* 2H-BaNiO3: DFT-r2SCAN computed least direct gap 1.73 eV
* Ca1 O6 Pb1 Ti2 (Pmc21): DFT-HSE06 computed least direct gap 3.67 eV, density 6.16 g/cm³
* wollastonite-2M (CaSiO3): DFT-HSE06 computed least direct gap 6.73 eV
* Ca1 O3 Te1 (P21): DFT-HSE06 computed least direct gap 4.72 eV, computed band gap with spin-orbit coupling 4.71 eV, density 4.05 g/cm³, energy above competing phases 12 meV/atom
* Ag1 Cu1 Sn1 Te4 Zn1 (I-4): DFT-HSE06 computed least direct gap 0.44 eV
* Bi2 O6 W1 (Aea2): DFT-HSE06 computed least direct gap 3.55 eV, computed band gap with spin-orbit coupling 3.52 eV, density 9.11 g/cm³, energy above competing phases -37 meV/atom [experiment: Bi2 O6 W1 (Pca21): density 9.5 g/cm³]
* Ag1 Cl4 Na1 (P21/c): DFT-HSE06 computed least direct gap 1.89 eV, computed band gap with spin-orbit coupling 1.89 eV
* beta-GaS (P63/mmc): DFT-HSE06 computed least direct gap 2.73 eV [experiment: smallest direct gap 2.92 eV (modulated reflectance at room temperature)]